Computed values

Formula & Space group & Case & Functional & Result & measured \\
\hline
beta-InSe & P63/mmc & - & PBE+D3(BJ) & unit-cell parameter a 4.033 Å; c-axis lattice parameter 16.77 Å; crystal density 5.447 g/cm3; average nearest-neighbor distance 2.661 Å; mean spacing of neighbouring layers 8.387 Å & a = 4, c = 16.62 Å (powder, X-ray diffraction), density 5.55 g/cm³ (hexagonal) \\
trigonal WTaS₂Se₂ & P3m1, No. 156 & - & PBE+D3(BJ) & unit-cell parameter a 3.286 Å; c-axis lattice parameter 24.77 Å & - \\
rhombohedral MgSrSe₂ & R-3m, No. 166 & Br replacing Se, -1.5% biaxial strain in the (0001) plane (cubic {111}), 25% Br substitution & PBEsol & unit-cell parameter a 4.063 Å; c-axis lattice parameter 22.84 Å; mean dopant-site bond length (CN = 6) 3.477 Å; relative change in volume per atom 11.97 % & - \\
layered hexagonal aluminum nitride & - & C replacing N, 1/24 substitution & PBEsol & unit-cell parameter a 3.302 Å; c-axis lattice parameter 4.170 Å; mean dopant-site bond length (CN = 5) 1.996 Å; relative change in volume per atom 0.783 % & - \\
galena (lead sulfide) & - & Sn replacing Pb, 1/16 substitution & PBE & unit-cell parameter a 6.006 Å; mean dopant-site bond length (CN = 6) 2.966 Å; relative change in volume per atom -0.437 % & - \\
orthorhombic HfGeO₄ (hafnium germanate) & Cmmm, No. 65 & - & PBE & unit-cell parameter a 6.568 Å; b 6.712 Å; c-axis lattice parameter 3.081 Å & - \\
monoclinic MoNb₂TaAs₈ & Cm, No. 8 & Al replacing As (next to 3 Nb and 2 Ta), Al doping level: 4.17% & PBEsol & unit-cell parameter a 13.57 Å; b 3.341 Å; c-axis lattice parameter 9.310 Å; mean dopant-site bond length (CN = 5) 2.800 Å; relative change in volume per atom 0.080 % & - \\
tetragonal Hf₄CN₂ & I-4m2, No. 119 & - & r2SCAN & unit-cell parameter a 4.548 Å; c-axis lattice parameter 9.174 Å & - \\
trigonal Sn₂GeSi & P3m1, No. 156 & P replacing Si (next to 4 Sn), 1/8 substitution & r2SCAN & unit-cell parameter a 4.285 Å; c-axis lattice parameter 14.12 Å; mean dopant-site bond length (CN = 4) 2.639 Å; relative change in volume per atom 0.261 % & - \\
rhombohedral Hf₂CN & R-3m, No. 166 & Ti replacing Hf, Ti doping level: 12.5% & PBEsol & unit-cell parameter a 3.200 Å; c-axis lattice parameter 15.69 Å; mean dopant-site bond length (CN = 6) 2.239 Å; relative change in volume per atom -2.000 % & - \\
alpha-magnesium chloride & R-3m, No. 166 & - & PBE+D3(BJ) & unit-cell parameter a 3.616 Å; c-axis lattice parameter 17.56 Å & a = 3.595, c = 17.59 Å (diffraction) \\
MgPbSSe & Cm & Cl substituting for S, under -1.6% of biaxial strain in the (11-20) plane, 11.1% Cl & PBE & unit-cell parameter a 6.878 Å; b 4.112 Å; c-axis lattice parameter 7.041 Å; mean dopant-site bond length (CN = 6) 2.969 Å; relative change in volume per atom 0.471 % & - \\
trigonal Ba₃CdTa₂O₉ (barium cadmium tantalate) & P-3m1, No. 164 & Mo replacing Ta, 1/4 substitution & PBE & unit-cell parameter a 5.942 Å; c-axis lattice parameter 7.331 Å; mean dopant-site bond length (CN = 6) 2.003 Å; relative change in volume per atom -0.643 % & - \\
rhombohedral MoRu & R-3m, No. 166 & - & PBE & unit-cell parameter a 2.763 Å; c-axis lattice parameter 13.48 Å; crystal density 11.02 g/cm3; average nearest-neighbor distance 2.755 Å; min. internuclear distance 2.755 Å & - \\
monoclinic Ga₂PAs & Cm, No. 8 & S replacing P (site 2 of 2), S doping level: 25% & PBE & unit-cell parameter a 13.27 Å; b 4.028 Å; c-axis lattice parameter 6.926 Å; mean dopant-site bond length (CN = 4) 2.488 Å; relative change in volume per atom 2.512 % & - \\
rhombohedral CdB₂HfO₆ & R-3, No. 148 & Bi replacing Cd, 1/4 substitution & PBEsol & unit-cell parameter a 4.945 Å; c-axis lattice parameter 15.88 Å; mean dopant-site bond length (CN = 6) 2.408 Å; relative change in volume per atom 3.926 % & - \\
chalcopyrite magnesium silicon arsenide & - & - & r2SCAN & unit-cell parameter a 5.914 Å; c-axis lattice parameter 10.69 Å & a = 5.908, c = 10.6 Å \\
cubic barium zirconate & Pm-3m, No. 221 & Li replacing Ba, 1/7 substitution & LDA & unit-cell parameter a 4.154 Å; relative change in volume per atom -0.458 % & - \\
TaNbC & P3m1 & P substituting for C, 1 in 9 & PBEsol & unit-cell parameter a 3.138 Å; c-axis lattice parameter 4.953 Å; mean dopant-site bond length (CN = 6) 2.327 Å; relative change in volume per atom 2.837 % & - \\
MoTaTe₄ & - & atomically thin sheet & PBEsol & unit-cell parameter a 3.532 Å; b 6.112 Å; average nearest-neighbor distance 2.725 Å; separation of the outermost nuclei along the surface normal 3.800 Å; average distance between Te and its 3 nearest neighbours 2.745 Å & - \\
TiP-type zirconium monoarsenide & P6₃/mmc, No. 194 & P replacing As (site 1 of 2), 1/16 substitution & PBEsol & unit-cell parameter a 3.777 Å; c-axis lattice parameter 12.79 Å; mean dopant-site bond length (CN = 6) 2.555 Å; relative change in volume per atom -0.592 % & - \\
delta-molybdenum mononitride & P6₃mc, No. 186 & S replacing N (site 2 of 2), 1/16 substitution & PBE & unit-cell parameter a 5.791 Å; c-axis lattice parameter 5.721 Å; mean dopant-site bond length (CN = 6) 2.369 Å; relative change in volume per atom 2.760 % & - \\
trigonal Zn₅Pd₅YLa & P3m1, No. 156 & - & PBEsol & unit-cell parameter a 5.295 Å; c-axis lattice parameter 8.565 Å & - \\
Ru5GeSi4 & R-3m & Al substituting for Si (8-fold site), 25% Al & PBEsol & unit-cell parameter a 4.138 Å; c-axis lattice parameter 25.62 Å; mean dopant-site bond length (CN = 8) 2.555 Å; relative change in volume per atom 0.707 % & - \\